{"compound": "trigonal K2Mn2Ge2O7", "space_group": "P-31m", "method": "DFT-r2SCAN", "largest local spin magnetic moment μ_spin [Bohr magnetons]": 4.540}
{"compound": "orthorhombic YInGa2N4", "space_group": "Pmmm", "system": "at 10 GPa", "method": "DFT-PBEsol", "lattice parameter a [Å]": 3.177, "lattice constant b [Å]": 4.513, "c lattice constant [Å]": 6.249, "crystal density [g/cm3]": 7.398, "average nearest-neighbor distance ⟨d_NN⟩ [Å]": 2.218, "smallest first-neighbour distance of yttrium [Å]": 2.256}
{"compound": "ZrTiV4Si12", "space_group": "P2", "method": "MACE-MPA-0 (machine-learned potential)", "frequency of the lowest Γ-point optical mode (negative values denote imaginary frequencies) [cm⁻¹]": 152.2}
{"compound": "Pb2BiAsS6", "space_group": "C2/m", "method": "RPBE", "mean density of states in a window of roughly ±0.2 eV centred on E_F [states/eV per atom]": 0.688}
{"compound": "orthorhombic SnSSe", "space_group": "I2_12_12_1", "method": "PBE+D3(BJ)", "crystal density [g/cm3]": 4.500, "average nearest-neighbor distance ⟨d_NN⟩ [Å]": 2.473, "lattice parameter a [Å]": 5.598, "lattice constant b [Å]": 5.673, "c lattice constant [Å]": 10.68, "minimum distance from Sn to any other atom [Å]": 2.433}
{"compound": "orthorhombic CaMgB8", "space_group": "Pmn2_1", "method": "DFT-PBE", "remark": "doubtful: the gap is so narrow that the bands may be crossed or inverted", "calculated smallest direct gap [eV]": 1.184}
{"compound": "orthorhombic ordered In0.75Al0.25P0.75Sb0.25", "space_group": "Amm2", "method": "DFT (LDA)", "frequency of the lowest Γ-point optical mode (negative values denote imaginary frequencies) [cm⁻¹]": 47.29}
{"compound": "hexagonal ZrSiC2", "space_group": "P6_3mc", "method": "PBE0", "calculated smallest direct gap [eV]": 2.291}
{"compound": "cubic K2TaSbO6", "space_group": "Fm-3m", "system": "at 9 GPa", "method": "DFT-PBE", "volume [Å^3/atom]": 12}
{"compound": "hexagonal Pd4GeHf", "space_group": "P-6m2", "method": "DFT-r2SCAN", "mean density of states in a window of roughly ±0.2 eV centred on E_F [states/eV per atom]": 0.546}
{"compound": "rhombohedral CdIn4As4S", "space_group": "R3m", "system": "+1.5% biaxial strain in the (10-10) plane", "method": "DFT-PBEsol", "volume [Å^3/atom]": 28}
{"compound": "monoclinic NbSnTe4", "space_group": "P2/m", "method": "PBE+D3(BJ)", "crystal density [g/cm3]": 6.912, "average nearest-neighbor distance ⟨d_NN⟩ [Å]": 2.821, "lattice parameter a [Å]": 6.240, "lattice constant b [Å]": 3.752, "c lattice constant [Å]": 7.424, "∠(a, c) of the conventional cell [deg]": 93.69}
{"compound": "zinc blende gallium nitride", "method": "DFT-PBEsol", "formation enthalpy [eV/atom]": -0.5, "lab value": "GaN (P63mc): formation enthalpy = -0.54 eV/atom"}
{"compound": "rhombohedral ScInO3", "space_group": "R3c", "method": "PW91", "K_0 [GPa]": 160}
{"compound": "orthorhombic Eu2Ru3Ge2Si3", "space_group": "Ibam", "method": "PBE+U", "lattice parameter a [Å]": 10.04, "lattice constant b [Å]": 12.35, "c lattice constant [Å]": 5.752}
{"compound": "Cd2TeS", "space_group": "P4/mmm", "method": "DFT-PBE", "remark": "doubtful", "mean density of states in a window of roughly ±0.2 eV centred on E_F [states/eV per atom]": 0.220}